HSEsol gives BSb (space group F-43m) a V/N of 17.5 Å³/atom.

r²SCAN gives InLiN$_4$Si$_2$ (space group I-42m) a V/N of 10.7 Å³/atom.

r2SCAN+rVV10 predicts that RbRhTe$_2$ (space group P6$_3$/mmc) has a V/N of 29.2 Å³/atom.

r²SCAN predicts that a (211)-oriented HfN$_4$W$_2$ surface (space group Pnnm) has a WF of 4.16 eV.

r²SCAN predicts that a (10-13)-oriented Ba$_4$Ga$_5$Zn$_3$ surface (space group P-6m2) has an E$_{surf}$ of 0.67 J/m².

r²SCAN predicts that B$_2$S$_3$Ta$_3$ (space group P3m1) has a B$_0$ of 63 GPa.

r²SCAN predicts that B1 CaS has an E$_f$ of -2.46 eV/atom. Experiment gives CaS (Fm-3m) a formation enthalpy of -480 kJ/mol (298 K).

r²SCAN predicts that LaSeS (space group P4bm) has a total magnetic moment per atom of 0.00 μ_B/atom.

r²SCAN predicts that BeCo$_3$Si$_4$ (space group R3m) has a rigidity modulus of 78 GPa and an elastic modulus of 207 GPa.

Boltzmann equation in PET-MAD, on a structure that the potential relaxed and DFT didn't predicts that Al$_3$N$_3$OZn (space group P3m1) (temperature: 300, grain: 20) has a MLIP-BTE fraction of phonon thermal conductivity arising from intermode tunneling at 300 K of 0.00 %, a relative contribution of four-phonon processes to the scattering of heat-carrying modes at 300 K, from the Boltzmann transport equation with a machine-learned potential of 4.0 %, a Λ$_{50}$ at 300 K (phonon BTE, MLIP) of 111.0 nm, a κ$_L$ along a at 300 K (MLIP, BTE) of 81.27 W/(m·K), a b-axis lattice thermal conductivity at 300 K (machine-learned interatomic potential, phonon BTE) of 81.27 W/(m·K) and a κ$_L$ along c at 300 K (MLIP-BTE) of 32.14 W/(m·K).

AMSET without the carriers' screening of phonons (r2SCAN's bands fitted to HSE06's, with spin-orbit coupling) gives CuIn5Te8 (space group I-4m2) (temperature: 600, bands: hse06, carriers: holes, doping: 19) a hole mobility at 600 K (AMSET) of 21 cm2/V·s, an AMSET hole mobility along the second-best axis at 600 K of 22 cm2/V·s, a relative contribution of polar optical phonons to hole scattering in the pure crystal at 600 K of 94 %, a 1/τ$_{POP}$ (holes, pure crystal, 600 K) of 103.0 per ps, a μ$_p$ from AMSET at 600 K and 10¹⁹ holes/cm³ of 17 cm2/V·s and a σ (p = 10¹⁹ cm⁻³, 600 K, AMSET) of 28 S/cm.

r²SCAN gives a (100)-oriented GeLaNSr$_2$ surface (space group Pnma) an E$_{surf}$ of 0.70 J/m².

r²SCAN gives CoNi$_4$Si$_{10}$ (space group I4/m) a volumetric mass density of 4.98 g/cm3, an energy relative to competing phases of 1 meV per atom, an E$_{coh}$ of 5.06 eV/atom and an electronic DOS g(E$_F$) of 0.18 per eV per atom.

Boltzmann equation in r2SCAN+rVV10 predicts that Zn3Te2Se (space group Cc) has a Wigner coherence term as a fraction of the total lattice thermal conductivity at 300 K (r2SCAN, Boltzmann transport) of 1.55 %, a r2SCAN Boltzmann-transport lattice thermal conductivity anisotropy (highest/lowest direction) at 300 K of 1.14, a minimum principal component of κ$_{ph}$(300 K) from the BTE at the r²SCAN level of 10.03 W/(m·K), a mean ratio of phonon line width to phonon frequency at 300 K (DFT-BTE, r2SCAN) of 0.94 % and a Tr(κ$_L$)/3 at 300 K from DFT (r2SCAN) and the Boltzmann transport equation of 10.76 W/(m·K).

r²SCAN gives Be$_7$Cu$_2$SnTe$_{10}$ (space group P-42$_1$m) a V/N of 24.4 Å³/atom.

Boltzmann equation in PET-MAD, on a structure that the potential relaxed and DFT didn't gives Ba$_5$O$_{15}$Ta$_4$ (space group P-3m1) (temperature: 300) an average lattice thermal conductivity at 300 K from the Boltzmann transport equation with a machine-learned potential of 3.62 W/(m·K), a phonon thermal conductivity in the direction of highest conductivity at 300 K from Boltzmann transport calculations with an ML potential of 4.12 W/(m·K), a lattice thermal conductivity along the least conductive direction at 300 K (BTE, machine-learned potential) of 2.62 W/(m·K), a ratio of κ$_L$ along the most conductive direction to that along the least conductive at 300 K (Boltzmann transport, ML interatomic potential) of 1.57, a directionally averaged lattice thermal conductivity κ$_L$ of the isotopically pure crystal at 300 K from the phonon BTE with an ML potential of 3.69 W/(m·K) and an average phonon broadening relative to mode frequency at 300 K from the BTE with a machine-learning force field of 1.92 %.

r²SCAN predicts that BiZnO3 (space group R3) has a rigidity modulus of 34 GPa and an elastic modulus of 95 GPa.

r2SCAN+rVV10 gives the (010) surface of CdTe2 (space group Pnnm) an E$_{surf}$ of 0.33 J/m².

r²SCAN gives the (10-17) surface of AgInS2 (space group R-3m) (remark: perhaps lowered by a distortion) an E$_{surf}$ of 0.42 J/m².

r2SCAN+rVV10 predicts that AgAl$_2$KS$_4$ (space group Pbca) has an E$_f$ of -1.18 eV/atom.

HSE gives BiTaO4 (space group Pnna) (remark: without LO-TO splitting) a top zone-centre optical mode of 916 cm-1.

r2SCANh gives CaGeO$_3$ wollastonite a theoretical E$_g$^dir of 5.36 eV, a volumetric mass density of 3.71 g/cm3 and an energy relative to competing phases of 10 meV per atom. In the lab, it shows a density of 3.75 g/cm³ (wollastonite type).

Boltzmann equation in PET-MAD, on a structure that the potential relaxed and DFT didn't gives KNbO$_2$ (space group P6$_3$/mmc) (temperature: 300) an average lattice thermal conductivity at 300 K from the Boltzmann transport equation with a machine-learned potential of 28.76 W/(m·K), a phonon thermal conductivity in the direction of highest conductivity at 300 K from Boltzmann transport calculations with an ML potential of 38.44 W/(m·K), a lattice thermal conductivity along the least conductive direction at 300 K (BTE, machine-learned potential) of 9.39 W/(m·K), a ratio of κ$_L$ along the most conductive direction to that along the least conductive at 300 K (Boltzmann transport, ML interatomic potential) of 4.09, a directionally averaged lattice thermal conductivity κ$_L$ of the isotopically pure crystal at 300 K from the phonon BTE with an ML potential of 29.43 W/(m·K) and an average phonon broadening relative to mode frequency at 300 K from the BTE with a machine-learning force field of 0.56 %.

r2SCAN+rVV10 predicts that Rb7NbBi2Sb2 (space group Imma) has a volumetric mass density of 3.85 g/cm3, an energy relative to competing phases of 117 meV per atom and an E$_{coh}$ of 2.32 eV/atom.

HSE predicts that Cs$_2$F$_6$OW (space group Cm) has a theoretical E$_g$^dir of 6.79 eV, a theoretical fundamental gap including spin–orbit effects of 6.64 eV, a volumetric mass density of 4.76 g/cm3 and an energy relative to competing phases of -17 meV per atom.

HSE gives Ge$_2$Te$_5$Zn$_3$ (space group R3m) a theoretical electronic band gap of 1.57 eV.

r²SCAN gives AlMn$_3$ (space group I4/mmm) a rigidity modulus of 71 GPa and an elastic modulus of 173 GPa.

r2SCAN+D4 gives Pt5Te6 (space group R-3m) a rigidity modulus of 31 GPa and an elastic modulus of 79 GPa.

r²SCAN gives Tl2Ba2Bi2Mg11F34 (space group P-1) (temperature: 300) a lattice thermal conductivity along the most conductive direction at 300 K (r2SCAN) of 1.37 W/(m·K), a mean κ$_{lat}$ at 300 K with no phonon–isotope scattering (r2SCAN phonon BTE) of 1.29 W/(m·K), a four-phonon contribution to the total scattering rate of heat-carrying phonons at 300 K (BTE, r2SCAN) of 13.4 %, a phonon MFP at 50% of cumulative κ$_L$ at 300 K from the Boltzmann transport equation with r2SCAN of 18.2 nm, a BTE-calculated LTC along the a axis at 300 K using r2SCAN of 1.25 W/(m·K) and a lattice contribution to the thermal conductivity along b at 300 K (Boltzmann transport, r2SCAN meta-GGA) of 1.34 W/(m·K).

HSE gives ordered Cd$_{0.5}$Zn$_{0.5}$Sb (space group P2$_1$/c) a theoretical electronic band gap of 0.51 eV.

r2SCAN, from the Fermi surface predicts that Au$_6$CdY$_2$ (space group I4/mmm) has a ⟨ħω_p⟩ of 5.22 eV.

r²SCAN predicts that Sn23O44 (space group P2/m) (gap: G0W0, wavelength: 589, thickness: 500) has a theoretical Kane energy at the minimum direct band gap of 0.51 eV.